DFT results

monoclinic LiBO2(010) slab, slab thickness = 8.7 Å by AM05 => calculated band gap 5.7 eV [measured: bulk LiBO2 (P21/c): optical gap = 7.56 eV (vacuum-UV transmission cutoff)]
InGaAl2S6 (indium gallium aluminum sulfide) [Pm] by GW (G₀W₀@PBE) => calculated band gap 2.8 eV
CaMg2Sb2 (calcium magnesium antimonide) [P-3m1], (10-11) slab, slab thickness = 10.6 Å by rSCAN => calculated band gap 1.2 eV
SnGeO4 [I-4m2], (100) surface, 7.8 Å film by DFT (r2SCAN) => calculated band gap 2.1 eV
w-AlN(10-10) slab, slab thickness = 10.8 Å by HSE06+D3(BJ) => calculated band gap 3.9 eV [measured: bulk AlN (adamantine, P63mc): band gap = 6.2 eV (300 K)]
ZrGeTe4(110) slab [Cmc21], slab thickness = 11.5 Å by HSE06@PBE => calculated band gap 0.9 eV [measured: ZrGeTe4 (Cmc21): optical gap = 0.5 eV (roughly, an indirect gap, at room temperature, from a Tauc plot, on bulk flakes)]
sanmartinite (ZnWO4), (001) slab, slab thickness = 9.9 Å by HSE06@PBE => calculated band gap 4.8 eV
ordered Cd0.5Zn0.5Se [R3m] by SCAN => calculated band gap 1.1 eV [measured: Cd0.5Zn0.5Se (alloy, F-43m): band gap = 2.1 eV (experimental value quoted from Adachi's 2009 compilation)]